Simulation summary

AlPSiSe (#156) | MACE-MPA-0+D3(BJ) (machine-learned potential) (remark: without LO-TO splitting) | highest optical phonon frequency at Γ: 430 1/cm
ReIr3 (#194) | PBEsol | ρph(300 K) in the ab plane: 19.42 μΩ·cm | c-axis electron-phonon resistivity at 300 K: 19.24 μΩ·cm | electron-phonon interaction constant lambda: 0.640 | mean free path le of conduction electrons at 300 K: 4.126 nm
CaSc2In3 (#10) | LDA | density of states within about 0.4 eV of the Fermi energy: 0.831 states/eV per atom
AlGeSb (#164) | PET-OMAD-S (machine-learned potential) | Hill shear modulus: 26.28 GPa | polycrystalline Young's modulus (Hill): 66.90 GPa | elastic stiffness coefficient c11: 85.32 GPa | elastic stiffness coefficient c12: 29.82 GPa | elastic stiffness coefficient c13: 28.09 GPa | elastic stiffness coefficient c33: 100.4 GPa
MnGa2Se4 (manganese gallium selenide) (#82), (001) in-plane biaxial strain of -3.6% | PBEsol (remark: without LO-TO splitting) | highest optical phonon frequency at Γ: 255 1/cm [experimental value: unstrained MnGa2Se4 (I-4): highest zone-centre phonon = 255.3 cm⁻¹ (single crystal, 295 K, polarised Raman)]
Li2BaCaBi2 (#164) | AM05 | formation energy from the elements: -0.84 eV per atom
Be2Cd3Se5 (#160) | HSE06 | min. optical phonon freq. at Γ (imag. as negative): 26.25 1/cm
NaTbO2 (I41/amd), +1% biaxial strain in the (001) plane | HISS | V/N: 13.9 Å³ per atom
LiMgSeI (#160) | HSE06 | electron effective mass m*: 0.25 mₑ
SrCaMgPSb (#36) | PET-OMAD-S (machine-learned potential) (remark: without LO-TO splitting) | highest optical phonon frequency at Γ: 307 1/cm
CdTiTeO6 (#149) | r2SCAN+rVV10 | formation energy from the elements: -1.97 eV per atom
BaSnF6 (R-3m) | revTPSS (remark: doubtful: it includes the strain energy of another functional's geometry) | formation energy from the elements: -3.11 eV per atom